DFT results

At the DFT-LDA level, InB7N8 (space group Cmm2, No. 35) (at 2 GPa) shows an atomic volume of 9.1 Å³/atom.
At the DFT (PBEsol) level, scheelite-type HfGeO4 (+2.25% shear strain between [100] and [001]) shows a strain energy per atom of 1.317 meV per atom and a σ_shear of 1.824 GPa.
At the PET-OMAD-S (machine-learned potential) level, Y2Sc2GaN5 (space group I4/mmm, No. 139) shows an enthalpy of formation of -1.54 eV per atom.
According to DFT (PBEsol), Al4As3Sb (space group Pmm2, No. 25) (on the lattice of Ga4As3Sb) (remark: doubtful) has a hole effective mass (harmonic mean over directions) of 0.356 m₀.
According to DFT-LDA, Ga3PAs2 (space group Imm2, No. 44) has an isotropic aggregate V_P of 5.344 km s⁻¹, a S-wave velocity of the polycrystalline material of 3.122 km s⁻¹ and an elastic Debye temperature θ_D of 371.7 K.
According to PET-OMat-S (machine-learned potential), Ti7Nb2 (space group P-6m2, No. 187) (+1.6% uniaxial strain along [0001]) has an atomic volume of 17.7 Å³/atom.
According to DFT (PBE), ZrWMo2Se2Te6 (space group Pm) (at 2 GPa) has a near-Fermi-level density of states (DOS, window half-width ≈ 0.4 eV) of 0.433 states/eV per atom.
According to PBE+D3(BJ), VSnSe4 (space group P3m1, No. 156) (on the lattice of VSnS4) has a net spin moment of 0.17 Bohr magnetons per atom.
When KCl (Fm-3m) is measured, the band gap is 8.5 eV. According to GW (G₀W₀@PBE), rock salt KCl (space group Fm-3m, No. 225) has a calculated band gap E_g of 7.99 eV.
According to DFT-LDA, ZrTaTi2Si4 (space group Pmmm, No. 47) (-3.6% biaxial strain in the (100) plane) has an atomic volume of 14.5 Å³/atom.
In the lab, unstrained AuSn (P63/mmc) shows a volume of 22.35 Å³/atom (diffraction). According to DFT (PBEsol), yuanjiangite (AuSn) (-4.5% biaxial strain in the (11-20) plane) has an atomic volume of 21.8 Å³/atom.
At the DFT (PBE) level, SnSiO4 (space group C2, No. 5) (-2.4% biaxial strain in the (010) plane) shows an atomic volume of 17.7 Å³/atom.
At the DFT (PBE) level, Nb2VN3 (space group Cm, No. 8) (+1% uniaxial strain along [001]) shows a calculated band gap E_g of 0.00 eV.
At the GLLB-SC level, Zn2CdO3 (space group Cmc21) (+3% biaxial strain in the (001) plane) shows a calculated band gap E_g of 1.64 eV.
According to RPBE, GaAl2P2As (space group Cm) (+2% biaxial strain in the (001) plane) has a calculated minimum vertical band gap of 1.418 eV.
According to MACE-MPA-0 (machine-learned potential), BaGa2ZrO6 (space group R32, No. 155) has an atomic volume of 12.1 Å³/atom.
At the PET-OMAD-S (machine-learned potential) level, Mg4SSe2Te (space group Cm, No. 8) shows a frequency of the lowest Γ-point optical mode (negative values denote imaginary frequencies) of 42.29 1/cm.
According to optB86b-vdW, MoAl5 (space group P6322) has a near-Fermi-level density of states (DOS, window half-width ≈ 0.4 eV) of 0.202 states/eV per atom.
At the DFT (PBE) level, Nb4CN3 (space group P3m1, No. 156) (-1.5% biaxial strain in the (0001) plane) shows an atomic volume of 13.2 Å³/atom.
At the DFT (PBE) level, RuNiPd (space group Fmm2) shows a density of 10.73 g/cm³, an average distance from each atom to its closest neighbor of 2.531 angstrom, an a of 2.725 angstrom, a length of lattice vector b of 4.509 angstrom, a lattice parameter c of 13.41 angstrom and a Pd-site bond length averaged over the 14 nearest neighbours of 2.830 angstrom.
At the DFT (PBE) level, fcc Ca (space group Fm-3m, No. 225) (at 4 GPa) shows a near-Fermi-level density of states (DOS, window half-width ≈ 0.2 eV) of 1.149 states/eV per atom and a ⟨v_F⟩ of 3.109 10⁵ m/s.
At the DFT (PBEsol) level, WMoN2 (space group P-3m1) (-0.5% uniaxial strain along [0001]) shows an atomic volume of 9.9 Å³/atom.
According to r2SCAN meta-GGA, TiV2 (space group Fd-3m) (+0.75% uniaxial strain along [111]) has an atomic volume of 14.9 Å³/atom.
At the DFT (PBEsol) level, Sc2InGaS6 (space group P-6m2, No. 187) shows an enthalpy of formation of -1.13 eV per atom.
At the DFT (PBE) level, Cu5Cl4Br (space group I4/mmm, No. 139) shows an atomic volume of 17.9 Å³/atom.
As measured, LaAs (Fm-3m) has a = 6.13 Å (NaCl type (B1)). According to DFT (PBEsol), rock-salt LaAs (space group Fm-3m) has a density of 6.225 g/cm³, an average distance from each atom to its closest neighbor of 3.055 angstrom, an a of 6.111 angstrom and a La-site bond length averaged over the 6 nearest neighbours of 3.055 angstrom.
At the DFT (PBE) level, Cs2InBiBrCl5 (space group I4mm, No. 107) (-1.5% uniaxial strain along [001]) shows an a of 8.132 angstrom, a lattice parameter c of 11.65 angstrom, a density of 3.651 g/cm³, an average distance from each atom to its closest neighbor of 2.981 angstrom, a distance from bismuth to the closest atom in its first coordination shell of 2.730 angstrom and a maximum distance from Bi to its first-shell neighbors of 2.874 angstrom.
According to DFT (PBE), Ir2CoNi5Si8 (space group Pm) (at 1.5 GPa) has an atomic volume of 12.7 Å³/atom.
At the SevenNet-0 (machine-learned potential) level, Cd4SSeTe2 (space group C2/m, No. 12) shows an enthalpy of formation of -0.38 eV per atom.
According to EAM (force field), TaNiAl2 (space group I-4m2, No. 119) (+1% uniaxial strain along [110]) (remark: doubtful: it relaxed to a cell whose proportions differ from the given one's by over 8%) has an atomic volume of 15.2 Å³/atom.
At the PET-OMat-S (machine-learned potential) level, beta-BaZrP2O8 shows a modulus of rigidity (Hill average) of 36.72 GPa, an E_Hill of 92.22 GPa, a c11 of 150.9 GPa, a c12 of 73.97 GPa, a c13 of 27.87 GPa and a c33 of 69.55 GPa.
According to PET-OMat-S (machine-learned potential), CdZn4S5 (space group R3m) has an atomic volume of 21.3 Å³/atom.